Simulation summary

NaAg3Sr2S4 (space group Cm) / LDA (remark: doubtful: it includes the strain energy of another functional's geometry) / heat of formation -1.12 eV/atom
GeSbF5 (space group #15) / PBEsol (remark: without LO-TO splitting) / maximum zone-center phonon frequency (no LO-TO splitting) 471 cm-1
Pd2Fe2Cr (space group #139), under 3 GPa pressure / PBEsol (remark: doubtful) / electronic DOS in a window of about ±0.2 eV centered on the Fermi energy 1.124 states/eV per atom / spin polarisation near the Fermi level -9.90 % / largest single-site spin moment (m_max) 2.086 Bohr magnetons
ZnNa2SiS2Se2 (space group #42), -1.2% (010) biaxial strain / GLLB-SC / theoretical electronic band gap 2.61 eV
MgBe3S2Te2 (space group R3m) / r²SCAN / direction-averaged hole mass mh (harmonic mean) 0.421 m_e
W2SnMoS8 (space group P3m1) / HSE06 / theoretical electronic band gap 0.51 eV
PbLaO2Br (space group #107), -1% (001) biaxial strain / r²SCAN / lattice parameter a 4.061 Å / cell parameter along the c axis 13.46 Å / mass per unit volume 6.855 g cm⁻³ / mean nearest-neighbour distance 2.553 Å / shortest Pb–X distance (X in the first shell) 2.366 Å / longest Pb bond length in the first coordination shell 2.366 Å
SnGa2MgN4 (space group #25) / PET-MAD-S 1.6 (machine-learned potential) / volume 12.7 Å³/atom
K2SiN2 (space group #139) / r²SCAN / mass per unit volume 2.060 g cm⁻³ / mean nearest-neighbour distance 2.081 Å / average nearest-neighbor distance around Si (CN = 2) 1.604 Å
pyrite-type lead dioxide / PBEsol / mass per unit volume 10.22 g cm⁻³ / mean nearest-neighbour distance 2.195 Å / lattice parameter a 5.376 Å / minimum nearest-neighbour distance for Pb 2.195 Å [experiment: PbO2 (phase not stated): density 9375 kg/m³ (tetragonal)]
2H-CuYO2, ε_[0001] = +1.6%, uniaxial / PET-OMat-S (machine-learned potential) / E_strained − E_unstrained 2.645 meV/atom / σ (uniaxial, tension positive) 3.468 GPa
NiRh3 (space group #187) / PET-OMat-S (machine-learned potential) (remark: not the ground state) / heat of formation 0.07 eV/atom
TiTaGe2Si2 (space group #5) / AM05 / theoretical electronic band gap 0.00 eV
In4NP2Bi (space group P3m1) / PET-MAD-S 1.6 (machine-learned potential) / incompressibility 61 GPa
AgCs2Cl7 (space group #139), uniaxial strain ∥ [001]: +2.4%, transverse dimensions constant / PBEsol / lowest q = 0 optical phonon frequency ν_opt (minus sign if imaginary) 33.08 cm-1
InTaO4 (space group C2/m), -0.75% uniaxial strain along [010] / PBEsol / ε(0) 14.3
Zn2Be3S3Se2 (space group #160) / r²SCAN / direction-averaged hole mass mh (harmonic mean) 0.424 m_e
magnesium germanium nitride (space group #194) / r²SCAN / CBM effective mass 0.21 m_e
potassium bismuth sulfide (space group #160) / PBEsol / volume 26.8 Å³/atom [experiment: KBiS2 (R-3m): volume 27.18 Å³/atom (293 K, diffraction)]
Ga2In5Sb7 (space group #160) / PET-OMAD-S (machine-learned potential) / lowest q = 0 optical phonon frequency ν_opt (minus sign if imaginary) 21.19 cm-1 / orientation-averaged phonon thermal conductivity at 300 K 7.703 W/(m·K) / κph(300 K) perpendicular to the c axis 8.055 W/(m·K) / c-axis component of the lattice thermal conductivity tensor at 300 K 7.000 W/(m·K) / directionally averaged lattice thermal conductivity at 300 K without isotope scattering 7.749 W/(m·K)
KHI2 (space group #166) / vdW-DF2 (remark: doubtful: it relaxed to a cell whose proportions differ from the given one's by over 8%) / CBM effective mass 0.42 m_e
AlRuY2 (space group #123) / MACE-MPA-0 (machine-learned potential) / Voigt–Reuss–Hill shear modulus 41.05 GPa / Young's modulus (Voigt–Reuss–Hill average) 105.9 GPa / c11 144.2 GPa / c12 51.47 GPa / c13 67.77 GPa / c33 98.73 GPa
Ti2WAl (space group P4/mmm) / WC / theoretical electronic band gap 0.00 eV
ordered PbGe0.25Sn0.75 (space group #215) / SCAN / electronic DOS in a window of about ±0.2 eV centered on the Fermi energy 0.177 states/eV per atom
CuPdHf4 (space group #123) / PBEsol / electronic DOS in a window of about ±0.2 eV centered on the Fermi energy 0.579 states/eV per atom / Voigt–Reuss–Hill shear modulus 54.55 GPa / Young's modulus (Voigt–Reuss–Hill average) 144.7 GPa / c11 223.2 GPa / c12 72.62 GPa / c13 124.5 GPa
strontium orthogermanate (space group #139) / r2SCAN+D3(BJ)-ATM / volume 12.9 Å³/atom
ordered In2Se2.5S0.5 (space group #8), ε_[010] = -1.2%, uniaxial / r2SCAN+D3(BJ) (remark: without LO-TO splitting) / maximum zone-center phonon frequency (no LO-TO splitting) 294 cm-1
YCa2S3 (space group #164) / r²SCAN / electrical resistivity at 300 K 35.9 μΩ-cm
AlAu2BaGe (space group #22) / r2SCAN+rVV10 / volume 22.7 Å³/atom
Ge7C (space group #38) / HSE06 / theoretical electronic band gap 0.00 eV
TaTiZn4 (space group Pmmm) / r2SCAN+D3(BJ) / volume 14.7 Å³/atom
CdIn2HfO6 (space group R3), on the lattice of CdIn2GeO6 / PBEsol (remark: without LO-TO splitting) / maximum zone-center phonon frequency (no LO-TO splitting) 690 cm-1